LuTaO4 (P-4m2) / DFT-PBE / unit-cell edge length a: 3.564 Å / unit-cell edge length c: 5.327 Å / ρ_calc: 10.30 g/cm^3 / average nearest-neighbor distance: 2.077 Å; vs experiment: LuTaO4 (phase not stated): density = 9.75 g/cm³
NiAs-type PtSn (P63/mmc), +1% uniaxial strain along [11-20] / DFT-r2SCAN (remark: doubtful: it includes the strain energy of another functional's geometry) / strain energy per atom: 1.369 meV atom⁻¹
HfRuNiSi2 (I-4m2) / rSCAN / DOS within ~0.2 eV of EF: 0.420 states/eV per atom
Rb4SnO4 (P-1), under uniaxial strain of +3% in the [100] direction, other dimensions fixed / DFT-PBE / calculated minimum direct band gap: 2.162 eV
In3ScO6 (R3), -2.25% biaxial strain in the (0001) plane / DFT-HSE06 / calculated band gap: 3.9 eV
Bi2Te3-type In2Te3 / PBE+D3(BJ) / atomic volume: 30 Å3/atom; vs experiment: In2Te3 (F-43m): volume = 35.18 Å³/atom (diffraction)
NbOCl3 (P42/mnm), under 3 GPa pressure / rSCAN / effective mass of electrons: 1.00 m0
rock-salt LaP (Fm-3m), +3% biaxial strain parallel to (001) / DFT-PBEsol / atomic volume: 28 Å3/atom; vs experiment: unstrained LaP (Fm-3m): volume = 27.18 Å³/atom (diffraction)
SnGe4Si (Imm2), +1% biaxial strain parallel to (001) / DFT-PBE / average in-plane normal stress (+ tensile, − compressive): 1.003 GPa
CuCdGaO3 (P3m1) / DFT-r2SCAN (remark: doubtful: the average over energy may be far from the value at the Fermi level itself, and can even change the other way) / DOS within ~0.2 eV of EF: 0.601 states/eV per atom
MnN (I-4m2), +1.5% biaxial strain in (001), no Poisson relaxation / DFT-PBE / total magnetic moment per atom: 0.0 Bohr magnetons per atom
TaMnB2 (Amm2), +0.75% biaxial strain parallel to (010) / DFT-r2SCAN / calculated band gap: 0.0 eV
Na3CoO3 (I-43m), -1.5% uniaxial strain along [001] / DFT-PBE / largest single-site spin moment (m_max): 2.669 μB / strain energy per atom: 0.657 meV atom⁻¹ / uniaxial stress (tension positive): -0.797 GPa
Cd3SSeTe (P3m1), +3% biaxial strain parallel to (0001) / DFT (LDA) / strain energy per atom: 13.50 meV atom⁻¹ / average in-plane normal stress (+ tensile, − compressive): 2.572 GPa
FeNiS4 (P2/m), -0.5% uniaxial strain along [100] / MACE-MPA-0 (machine-learned potential) / strain energy per atom: 0.184 meV atom⁻¹ / uniaxial stress (tension positive): -0.832 GPa
HgPb2Sn (Cm), under 3 GPa pressure / DFT-r2SCAN / electronic DOS g(EF): 0.469 states/eV per atom / ⟨vF⟩: 10.86 10⁵ m/s
C14 ZrMn2, NM calculation / vdW-DF-cx / atomic volume: 14 Å3/atom
Ca2TiSnO6 (P4mm) / DFT-PBEsol (remark: doubtful) / effective mass of electrons: 0.68 m0
Sc2AgTiN4 (P-6m2), -1% biaxial strain parallel to (0001) / DFT-PBEsol / strain along the (0001) plane normal: 0.762 %
W2SSe3, sheet, +1.6% uniaxial strain in its plane, at right angles to a shortest lattice vector / HSE06@PBE (remark: doubtful) / ionization potential (IP): 5.6 eV
LiTiWO5 (Amm2) / DFT-PBE (remark: doubtful: it includes the strain energy of another functional's geometry) / enthalpy of formation: -2.4 eV/atom
TiO2-II / DFT-PBE / unit-cell edge length a: 4.583 Å / cell length b: 5.575 Å / unit-cell edge length c: 4.931 Å / ρ_calc: 4.211 g/cm^3 / average nearest-neighbor distance: 1.880 Å / shortest Ti nearest-neighbour distance: 1.880 Å; vs experiment: a = 4.531, b = 5.501, c = 4.906 Å (powder, on the paper's own axes), density = 4.37 g/cm³ (srilankite)
LiBiMnO4 (Imma) / PBE+U / largest single-site spin moment (m_max): 3.870 μB
HfZr3O8 (Amm2), -1.5% biaxial strain in the (001) plane / DFT-PBE / strain energy per atom: 9.297 meV atom⁻¹ / average in-plane normal stress (+ tensile, − compressive): -8.435 GPa